Computed values

Ta3Co3Ge2Si in P-62m / revPBE / net magnetization: 0.13 μB per atom
Ge₇Si₅ in P3m1, #156 / DFT-PBE / lattice parameter a: 3.967 Å / c lattice constant: 19.67 Å
Th-Ga compound ThGa₂ in P6/mmm, #191, lead-on-gallium substitution (Pb_Ga), under -0.75% of biaxial strain in the (0001) plane, 1 in 16 / DFT-r2SCAN (remark: doubtful) / density of electronic states g(E) within roughly 0.4 eV on either side of the Fermi level: 0.458 states/eV per atom
CrMo₃S₄Se₄ in P3m1, #156, antimony-on-molybdenum substitution (Sb_Mo) (next to 6 S), 1 in 9 / DFT-PBE (remark: doubtful: it includes the strain energy of another functional's geometry) / substitution energy: 4.98 eV
W-Mo-Pt compound WMoPt₂ in Pmm2, #25, lead-on-molybdenum substitution (Pb_Mo), 1 in 8 / PET-OMat-S (machine-learned potential) / substitution energy: 2.52 eV
w-indium mononitride, (10-10) face, 6.2 Å film / DFT-PBE / ionization potential (IP): 5.20 eV
cubic germanium(II) telluride in Fm-3m, #225, (100) face, 18.0 Å film / RPBE (remark: doubtful: it includes the strain energy of another functional's geometry) / E_surf: -0.01 J m⁻²
rubidium cesium platinum iodide RbCsPtI₆ in F-43m, #216, calcium-on-rubidium substitution (Ca_Rb), 1 in 4 / PET-MAD-S 1.6 (machine-learned potential) / substitution energy: -0.88 eV
thortveitite-type cadmium pyrovanadate / DFT-r2SCAN / V/N: 14.2 Å^3/atom [expt.: Cd2V2O7 (P-1): volume 12.79 Å³/atom (296 K, diffraction)]
C₂Hf₃N₄Zr₃ in Amm2, #38 / WC (remark: doubtful) / density of electronic states g(E) within roughly 0.4 eV on either side of the Fermi level: 0.244 states/eV per atom
Hf (hafnium metal), (11-20) surface slab, about 10 Å thick, with Nb for the outermost Hf / DFT-PBE / average nearest-neighbor distance: 2.882 Å / thickness d from the bottommost to the topmost atom: 7.222 Å / first-neighbor distance from a substitutional site to the film's host atoms: 2.821 Å
CrFeAs2 in Pmc21, (010) surface, 6.0 Å film / DFT-PBEsol / net magnetization: 0.58 μB per atom
GeSi₅W₃ in Fmm2, #42 / DFT-PBE / lattice parameter a: 4.597 Å / b-axis length: 13.79 Å / c lattice constant: 7.934 Å / density: 10.10 g/cm3 / average nearest-neighbor distance: 2.611 Å / minimum atomic pair distance r_min: 2.595 Å
CGeSi₂ in Cm, #8, nitrogen-on-carbon substitution (N_C) (site 1 of 2), 12.5% N / DFT-PBEsol / lattice parameter a: 11.39 Å / b-axis length: 3.447 Å / c lattice constant: 6.132 Å / ⟨dNN⟩ (dopant site, 4-fold coordination): 2.061 Å / volumetric strain based on volume per atom: 0.405 %
CaFCl in P63/mmc, (11-20) surface, 3.9 Å film / PBE+D3(BJ) / ionization potential (IP): 7.86 eV
Y₂O₂Se (yttrium oxyselenide) in I4/mmm, #139 / MACE-MPA-0 (machine-learned potential) / maximum zone-centre phonon frequency ω_max of the modelled cell: 571.2 cm-1